[LDA (VWN)] monoclinic HfPtS4 (space group P2/m), sheet, layer count 2 (remark: doubtful: the cells may differ in a second way, such as a distortion that only some of them made, so their differences needn't come from the stated change): calculated minimum direct band gap = 1.148 eV
[DFT-PBE] trigonal CdMgO3Zn (space group P3m1), Cu_Zn, substitution level 1/4: total magnetic moment per cell = 1 μ_B, maximum local spin moment = 0.586 μ_B
[HSE06@PBE] (11-20)-oriented rhombohedral IPZn2 surface (space group R3m), 8.1 Å thick layer: electron affinity (EA) = 3.2 eV
[DFT (LDA)] GaAlN2 (space group P3m1), (11-20) surface, 4.8 Å film (remark: doubtful: it includes the strain energy of another functional's geometry): surface energy per unit area = 2.3 J/m^2
[DFT (LDA)] (001)-oriented tetragonal AgTi2 surface (space group I4/mmm), 6.0 Å thick layer: surface energy per unit area = 3.0 J/m^2
[HSE06@PBE] tetragonal AlAs2Ga2P (space group I-4m2): calculated band gap = 2.1 eV
[DFT-PBE] (010)-oriented orthorhombic Ge5Si surface (space group Imm2), film thickness: 12.1 Å, termination: H: electron affinity (EA) = 3.8 eV
[PET-MAD-S 1.6+D3(BJ) (machine-learned potential)] trigonal HfS4Sn (space group P3m1), Zr_Hf, substitution level 1/4: ΔE_sub = 0.0 eV
[DFT-PBEsol] Rh2Sn (space group Pnma), (010) surface, 6.3 Å film: surface energy per unit area = 1.8 J/m^2
[SCAN] monoclinic NaOH (space group P21/m), (010) surface, 6.8 Å film: VBM depth below vacuum = 4.4 eV
[PBE+D3(BJ)] monoclinic ordered WS1.25Se0.75 (space group Pm), vanadium replacing tungsten (site 3 of 4), doped with 25% vanadium: calculated largest eigenvalue gap in the neighborhood of the Fermi level = 0.626 eV, calculated energy of the lowest unoccupied state relative to the highest occupied state = 0.000 eV
[SevenNet-l3i5 (machine-learned potential)] MgAg2Cd (space group Fm-3m), neutral Mg vacancy, 32-atom cell, from the pure elements: energy of formation = 1.1 eV
[PBE+D3(BJ)] alpha-Cl2Mg, sheet, layer count 2: electron affinity (EA) = 2.3 eV
[DFT-PBE] trigonal Al3GaN3P (space group P3m1), Zn_Al (site 3 of 3), doped with 16.7% zinc: electronic DOS in a window of about ±0.4 eV centered on the Fermi energy = 0.091 states/eV per atom
[MACE-MPA-0 (machine-learned potential)] tetragonal HfO4Si (space group I4_1/amd), Ta_Hf, substitution level 1/6: ΔE_sub = 2.6 eV
[PBEsol0] 1T-Se2Sn (space group P-3m1), In_Sn, substitution level 1/9: maximum local spin moment = 0.063 μ_B
[DFT-PBEsol] trigonal GeSeSn2Te2 (space group P3m1): calculated minimum direct band gap = 0.405 eV
[SevenNet-0 (machine-learned potential)] orthorhombic NiPt3S4 (space group Pmmm): cell volume per atom = 18 Å³/atom
[RPBE] S4TaW, sheet: work function φ = 5.7 eV
[DFT-r2SCAN] monoclinic BrCl2CsGe (space group Cm): harmonic mean of the directional hole effective masses = 0.216 m_e, mixing energy relative to CsGeCl3 and CsGeBr3 in the R3m structure = 1.784 meV per atom
[DFT (LDA)] half-Heusler LuNiSb (space group F-43m): calculated band gap = 0.2 eV
[SevenNet-l3i5 (machine-learned potential)] trigonal C5MoSi4 (space group P3m1), Ga_Si (site 4 of 4), substitution level 1/16: ΔE_sub = 1.4 eV
[DFT-PBEsol] (10-10)-oriented CdI2-type PdTe2 surface, 10.5 Å thick layer: avg. NN distance rNN = 2.638 Å, slab thickness d between the centres of the outermost atoms = 9.074 Å, smallest interatomic separation = 2.633 Å
[DFT-PBEsol] CaAgCoAs2 (space group I-4m2) (remark: not the ground state): calculated band gap = 0.0 eV
[DFT-PBEsol] B20 MnSi (space group P213), (001) surface, 9.0 Å film: net magnetic moment μ = 0.8 Bohr magnetons per atom
[revPBE] NiCuSi (space group F-43m) (remark: without LO-TO splitting): top zone-centre optical mode = 302 cm⁻¹
[DFT (LDA)] tetragonal ordered In0.25Ga0.25Al0.5N (space group P-42m), neutral N_i, supercell of 32 atoms: total magnetic moment per cell = 1 μ_B, maximum local spin moment = 0.212 μ_B
[DFT-PBEsol] orthorhombic CHf5N4 (space group Immm), Cl_N (site 2 of 2), doped with 12.5% chlorine: electronic DOS in a window of about ±0.4 eV centered on the Fermi energy = 0.291 states/eV per atom
[r2SCAN+D3(BJ)] (110)-oriented zincblende AlP surface (space group F-43m), 11.6 Å thick layer: electron affinity (EA) = 4.5 eV
[DFT-r2SCAN] L10 MnPt (remark: not the ground state): cell volume per atom = 15 Å³/atom [measured: volume = 13.79 Å³/atom (diffraction)]
[DFT-PBEsol] (001)-oriented B1 OSr surface, 12.8 Å thick layer: avg. NN distance rNN = 2.507 Å, slab thickness d between the centres of the outermost atoms = 10.21 Å, smallest interatomic separation = 2.475 Å
[DFT-PBEsol] rhombohedral CoRh (space group R-3m): electronic DOS in a window of about ±0.2 eV centered on the Fermi energy = 1.516 states/eV per atom, mean Fermi velocity ⟨vF⟩ = 3.552 10⁵ m/s, spin polarization near EF = -18.80 %, maximum local spin moment = 1.778 μ_B